{"formula": "triclinic gallium orthotantalate (GaTaO4)", "sg": "P1, #1", "xc": "HSE", "calculated band gap [eV]": 4.69, "experiment": "GaTaO4 (P2/c): band gap 4.61 eV (powder, diffuse reflectance)"}
{"formula": "Pb2HgO2Cl2", "sg": "C2/m", "xc": "GGA-PBEsol", "calculated smallest direct gap [eV]": 2.340}
{"formula": "AuAlTe2", "sg": "I-42d", "xc": "r²SCAN", "volume [Å³ per atom]": 30.0}
{"formula": "tetragonal CdRuNi2C", "sg": "P4/mmm, #123", "case": "+3% strain applied along the [100] axis", "xc": "r²SCAN", "density of states within about 0.2 eV of the Fermi level [states/eV per atom]": 0.399, "energy relative to the unstrained cell [meV/atom]": 7.588, "uniaxial stress, positive in tension [GPa]": 6.541}
{"formula": "Cu2S3", "sg": "R-3m", "xc": "r²SCAN+D3(BJ)", "remark": "doubtful: the reference from which the result counts may be unsound", "energy of formation [eV per atom]": -0.08}
{"formula": "beta-molybdenum digermanide", "sg": "I4/mmm, #139", "xc": "PBEsol+DMFT", "largest lasting moment of a d shell in the paramagnet [μB]": 0.000, "largest instantaneous moment of a d shell [μB]": 1.712, "mass enhancement of the quasiparticles": 1.072}
{"formula": "hexagonal Hf3Zr3VBi2", "sg": "P-62m, #189", "xc": "GGA-PBEsol", "density of states within about 0.2 eV of the Fermi level [states/eV per atom]": 0.797}
{"formula": "TiZnIn2", "sg": "P4/mmm", "xc": "HSE03", "lowest optical phonon at the zone centre (negative if imaginary) [cm⁻¹]": 99.27}
{"formula": "orthorhombic Co2InAg3Ru4", "sg": "Amm2, #38", "case": "at the lattice parameters of Co2InAg3Cu4", "xc": "r²SCAN", "calculated band gap [eV]": 0.00}
{"formula": "Cu3Co4Ru", "sg": "Cm", "xc": "PET-OMat-S (machine-learned potential)", "shear modulus (Hill average) [GPa]": 70.37, "Young's modulus (Hill average) [GPa]": 185.5, "Poisson's ratio (Hill average)": 0.318, "longitudinal speed of sound in a polycrystal [km/s]": 5.301, "transverse speed of sound in a polycrystal [km/s]": 2.739, "elastic Debye temperature [K]": 402.5}
{"formula": "GeSb6S10", "sg": "R-3m", "xc": "HSE", "calculated smallest direct gap [eV]": 0.795}
{"formula": "tetragonal caesium tellurate (Cs2TeO4)", "sg": "I4/mmm, #139", "xc": "SevenNet-0 (machine-learned potential)", "remark": "doubtful: it relaxed to a cell whose proportions differ from the given one's by over 8%", "lowest optical phonon at the zone centre (negative if imaginary) [cm⁻¹]": 62.26}
{"formula": "orthorhombic Ag2HgGeSe4", "sg": "Pmn2_1, #31", "xc": "MACE-MPA-0 (machine-learned potential)", "energy of formation [eV per atom]": -0.23}
{"formula": "tetragonal NbAg5", "sg": "P4/mmm, #123", "case": "at the lattice parameters of ZrAg5", "xc": "HSE", "calculated band gap [eV]": 0.00}
{"formula": "orthorhombic Sr3SnF2", "sg": "Cmcm, #63", "case": "under 1 GPa", "xc": "HSE", "calculated band gap [eV]": 1.49}
{"formula": "LaPt4AuGa2", "sg": "R-3m", "xc": "PET-OMat-S (machine-learned potential)", "energy of formation [eV per atom]": -0.63}
{"formula": "orthorhombic Nb4Mo2Si3Ge", "sg": "Immm, #71", "xc": "GGA-PBEsol", "energy of formation [eV per atom]": -0.55}
{"formula": "Cu2SiS2Te", "sg": "Imm2", "xc": "GGA-PBEsol", "remark": "without LO-TO splitting", "top optical phonon [cm⁻¹]": 511}
{"formula": "CuGaTe2", "sg": "I4/mcm", "xc": "TPSS", "calculated band gap [eV]": 0.00, "experiment": "CuGaTe2 (I-42d): band gap 1.2 eV"}
{"formula": "tetragonal CuNi5Al2", "sg": "I4/mmm, #139", "xc": "HSE", "calculated band gap [eV]": 0.00}
{"formula": "monoclinic RbK2Yb3S6", "sg": "C2/m, #12", "xc": "SevenNet-l3i5 (machine-learned potential)", "energy of formation [eV per atom]": -1.32}
{"formula": "rutile tin(IV) oxide", "sg": "P4_2/mnm, #136", "case": "-2.25% (100) biaxial strain", "xc": "HSE", "lattice constant c [Å]": 3.121, "density [g/cm³]": 7.041, "mean distance to the nearest neighbour [Å]": 2.042, "shortest distance from O to its first shell of neighbours [Å]": 2.042, "longest distance from O to its first shell of neighbours [Å]": 2.062, "strain normal to the (100) plane [%]": 2.856, "experiment": "unstrained SnO2 (rutile, P42/mnm): a = 4.737, c = 3.186 Å (low temperature); unstrained SnO2 (tetragonal, P42/mnm): density 6.85 g/cm³ (298 K)"}
{"formula": "hexagonal W2MoSe6", "sg": "P-6m2, #187", "case": "+0.75% (0001) biaxial strain", "xc": "HSE06+D3", "calculated smallest direct gap [eV]": 1.683, "hole mass (harmonic mean over directions) [m_e]": 0.838, "energy relative to the unstrained cell [meV/atom]": 1.647, "mean in-plane stress, positive in tension [GPa]": 1.764}
{"formula": "Sc2FeGa4Sn2", "sg": "I4/mmm", "xc": "GGA-PBEsol", "volume [Å³ per atom]": 18.5}
{"formula": "monoclinic C3H6MoN2O6", "sg": "P2_1/m, #11", "xc": "HSE", "calculated band gap [eV]": 4.13}
{"formula": "tetragonal MnPtZn2", "sg": "I4/mmm, #139", "case": "under 3 GPa", "xc": "GGA-PBEsol", "bulk modulus [GPa]": 176}
{"formula": "tetragonal LaRuCoSi2", "sg": "I-4m2, #119", "xc": "TPSS", "density of states within about 0.2 eV of the Fermi level [states/eV per atom]": 0.531}
{"formula": "C17H13F3O5S", "sg": "P-1", "case": "at 2 GPa", "xc": "r²SCAN+D3(BJ)", "remark": "without LO-TO splitting", "top optical phonon [cm⁻¹]": 3273}
{"formula": "trigonal RbCrS2O8", "sg": "P-3, #147", "xc": "GGA-PBEsol", "remark": "doubtful", "hole mass (harmonic mean over directions) [m_e]": 8.809}
{"formula": "Mg3MnO4", "sg": "Pmmm", "xc": "WC", "calculated band gap [eV]": 1.41}
{"formula": "W", "sg": "Pm-3n", "case": "-1% uniaxial strain along [110]", "xc": "GFN1-xTB (tight binding)", "volume [Å³ per atom]": 17.7, "experiment": "unstrained W (Pm-3n): volume 16.42 Å³/atom (diffraction)"}
{"formula": "V2Sn3Se10", "sg": "P-3m1", "xc": "HSE06+D3(BJ)", "largest spin moment on one atom [μB]": 1.360}